Calculated properties

Within HSEsol, an isolated sheet of GaSe is found to have a calculated Eg (direct) of 3.096 eV.

Within PET-MAD-S 1.6 (machine-learned potential), SnSiGe₈C₂ (space group Cm) (ε_biax = +1.6% in the (010) plane) is found to have a mean atomic volume of 20 Å³/atom.

Na2WF4Cl2 (space group P4/mmm) was studied in PET-MAD-S 1.6 (machine-learned potential) (remark: doubtful: it relaxed to a cell whose proportions differ from the given one's by over 8%; without LO-TO splitting), where its highest optical phonon frequency at Γ equals 648 cm-1.

Ba₂ZnBiSb (space group Ima2) was studied in PBE, where its lattice parameter a equals 7.135 Å, its lattice parameter b equals 14.43 Å, its c-axis lattice parameter equals 7.341 Å, its density equals 5.894 g cm⁻³, its avg. NN distance rNN equals 3.070 Å and its distance from bismuth to the closest atom in its first coordination shell equals 2.887 Å.

When unstrained MoO3 (Pnma) is measured, the volume is 12.69 Å³/atom (diffraction). MoO₃-II (+1% strain applied along the [010] axis) was studied in LDA, where its mean atomic volume equals 12 Å³/atom.

Measurements on Ni2Al3 (P-3m1) find a formation enthalpy of -282.4 kJ/mol (hexagonal, 298 K). delta-Ni₂Al₃ was studied in PBE, where its formation energy per atom equals -0.6 eV/atom.

Within PBE, GaAl₂SbAs₂ (space group I-4m2) (P = 4 GPa) is found to have a calculated Eg of 1.1 eV.

Within PBEsol, InAl₂AsSb₂ (space group Cm) is found to have a density of 4.728 g cm⁻³, an avg. NN distance rNN of 2.567 Å, a lattice parameter a of 14.32 Å, a lattice parameter b of 4.317 Å, a c-axis lattice parameter of 6.107 Å and a conventional unit cell angle β of 115.0 °.

Within PBEsol, InGa₂Al₂P₅ (space group R3m) (ε_biax = -1.5% in the (11-20) plane) is found to have a strain perpendicular to the (11-20) plane of 1.016 %.

LiGaAsCl (space group I212121) (-2% biaxial strain in the (010) plane) was studied in RPBE, where its energy difference ΔE with respect to the unstrained lattice equals 2.158 meV atom⁻¹ and its average in-plane normal stress (+ tensile, − compressive) equals -0.710 GPa.

Zn₃Pt₃Si₂ (space group Pmmm) (P = 8 GPa) was studied in LDA (remark: doubtful: the k-mesh, or the interpolation on it, may be too coarse), where its D(E) averaged from about 0.2 eV below to about 0.2 eV above EF equals 0.273 states/eV per atom.

An isolated sheet of Sb₂SeTe₂ (strained +1.5% along both in-plane axes) was studied in PBEsol, where its conduction-band effective mass equals 0.10 m_0.